Q: What does PBEsol give for germanium substituting for arsenic (Ge_As) in Cu3AsTe4 in I-42m (substitution level 1/4)?
A: The substitutional energy is -0.64 eV.

Task: estimate the N12 result for neutral hydrogen in an interstitial position (H_i) in scandium vanadium aluminum oxide (ScV2AlO6) in R3 (40-atom simulation cell, with respect to the elemental phases) (remark: doubtful: it includes the strain energy of another functional's geometry).
Answer: ΔEf 1.09 eV

Task: estimate the MACE-MPA-0 (machine-learned potential) result for barium platinum silicide (BaPt4Si4) in I4/m.
Answer: atomic volume 18.9 Å³ per atom

Q: What does r2SCAN give for gallium substituting for aluminum (Ga_Al) (site 4 of 4) in W-Mo-Cu-Al compound WMoCuAl9 in P312 (substitution level 1/27)?
A: The density of states N(E) averaged over approximately EF ± 0.4 eV is 0.455 states/eV per atom.

Task: estimate the rev-vdW-DF2 result for a neutral As vacancy in half-Heusler LiZnAs in F-43m (48-atom cell).
Answer: theoretical HOMO-LUMO energy gap ΔEHL 0.000 eV

Q: What does r2SCAN give for a neutral missing manganese atom (v_Mn) in magnesium manganese nitride (Mg3MnN3) in Cmcm (supercell of 28 atoms)?
A: The M_tot per cell is 1 μ_B and the largest local magnetic moment (spin contribution) is 0.898 μ_B.

Q: What does PBEsol give for a (10-10) film of Mo-Pd compound MoPd5 (~8 Å slab cut parallel to {11-20} of the hexagonal parent structure, with Pt occupying the outermost Pd sites)?
A: The average nearest-neighbor distance is 2.673 Å, the out-of-plane distance between the outermost atoms is 6.717 Å and the nearest-neighbor distance between a substituted site and the rest of the film is 2.651 Å.

Task: estimate the r2SCAN result for barytocalcite CaBaC2O6.
Answer: atomic volume 13.3 Å³ per atom
When it is measured, the volume is 13.32 Å³/atom (diffraction).